DFT results

Crystal  Space group  System  Functional  Remark  Result  experiment
NiPt₂Si₄  R-3m  neutral silicon-site vacancy (9-fold site), pure-element reservoirs, 28-atom supercell  BEEF-vdW  -  formation energy 1.42 eV  -
stannic oxide  P-3m1  2D slab, 3L  LDA  -  theoretical smallest direct gap 2.456 eV  bulk SnO2 (rutile, P42/mnm): band gap 3.8 eV (powder, UV-vis-NIR diffuse reflectance)
SnGe₂Si₇  P1  neutral silicon-site vacancy (site 2 of 7), supercell of 30 atoms  r²SCAN  doubtful: the moment doesn't fit the electron count, so bands are partly filled on this k-mesh  net spin moment of the cell 0.886 μB; largest spin moment on one atom 0.194 μB  -
PbCdEu  P6₃mc  -  PBEsol  -  magnetic moment 2.34 μB/atom  -
Ir8Pt  I4/mmm  (101) surface, 3.5 Å film  PBEsol  -  theoretical band gap 0.00 eV  -
TaWGe2Si2  P4/mmm  -  r²SCAN  -  density of states within about 0.2 eV of the Fermi level 0.221 states/eV per atom  -
Cs2PtSSe  Imm2  Rb substituting for Cs, 6.25% Rb  HSE06  -  theoretical widest gap near the Fermi level 2.128 eV; theoretical gap between filled and empty levels 2.128 eV  -
Ru₃Ta  -  (0001) slab, thickness ≈ 9 Å, Rh substituted for the outermost Ru  LDA  -  work function 4.81 eV  -
Pd₄Te  Fdd2  -  PET-OMat-S (machine-learned potential)  -  formation energy -0.21 eV/atom  -
Al₄ScY₃  Im-3m  -  HSE03  -  theoretical band gap 0.00 eV  -
Rh2NiIn3  P-3m1  (10-10) surface, 7.8 Å film  r²SCAN  -  density of states within about 0.2 eV of the Fermi level 0.477 states/eV per atom  -
AgRbS₃  C2/c  -  PET-OMat-S (machine-learned potential)  -  volume 29.0 Å³/atom  -